IrNaTe₂ in P3̄m1; SevenNet-0 (machine-learned potential); bulk modulus K 49 GPa
ordered Cd₀.₅Hg₀.₅Se₀.₅Te₀.₅ in Pm, +0.8% [001] uniaxial strain; MACE-MPA-0 (machine-learned potential); volume per atom 34 Å³/atom
ZnSc2HfO6 in R-3; MACE-MPA-0 (machine-learned potential); volume per atom 13 Å³/atom
Al₃Ru₄W in I4/mmm; SevenNet-l3i5 (machine-learned potential); frequency of the lowest Γ-point optical mode (negative values denote imaginary frequencies) 68.45 cm⁻¹
ordered Mg₀.₄Hg₀.₂Zn₀.₄Se in R3m; PET-OMat-S (machine-learned potential) (remark: without LO-TO splitting); highest Γ-point phonon frequency 305 cm⁻¹
LaZnSi in P-6m2; r2SCAN+SOC; volume per atom 23 Å³/atom
B7P2Bi3Sb2 in R3m; SevenNet-l3i5 (machine-learned potential) (remark: without LO-TO splitting); highest Γ-point phonon frequency 731 cm⁻¹
ordered SrNiRuSi₁.₅Ge₀.₅ in C2, biaxially strained by +1.5% in the (001) plane; DFT-r2SCAN; lattice parameter a 5.793 Å; unit-cell edge length b 11.05 Å; c lattice constant 5.673 Å; density 5.961 g cm⁻³; mean nearest-neighbour (NN) spacing 2.518 Å; d_min(Ru–first shell) 2.330 Å
CdHg₃S₆Zn₂ in P3m1; PET-MAD-S 1.6 (machine-learned potential); formation enthalpy -0.6 eV per atom
CdIn2S4 in I-4; DFT-PBEsol; volume per atom 25 Å³/atom; vs experimental value: CdIn2S4 (Fd-3m): volume = 22.48 Å³/atom (diffraction)
CaGa₂O₅Pb in Cm; DFT-r2SCAN; static dielectric constant ε_0 31
Ru7Al in P-6m2; DFT-r2SCAN; bulk resistivity at room temperature 13 μΩ-cm
BSeCl in Amm2, +2% uniaxial strain along [010], other dimensions held; HSE06+D3; frequency of the lowest Γ-point optical mode (negative values denote imaginary frequencies) 52.28 cm⁻¹
YNi2Ga in R-3m; DFT-PBEsol; bulk resistivity at room temperature 13 μΩ-cm
Pd5InAs in P4/mmm; vdW-DF-C09; mean density of states in a window of roughly ±0.2 eV centred on E_F 0.175 states/eV per atom
CuMoNi₂ in P4/mmm; WC (remark: doubtful); Fermi velocity averaged over the Fermi surface 3.539 10⁵ m/s